The (010) surface of Tl2HgSe2 (space group Pbam) (11.4 Å thick film) was studied in PBEsol, where its calculated smallest direct gap equals 1.114 eV.
Within HISS, delafossite ScCuO2 (space group R-3m) is found to have a calculated smallest direct gap of 4.372 eV. In experiments on it, the optical gap is 3.88 eV (3-layer polytype, powder, UV-vis absorption spectra).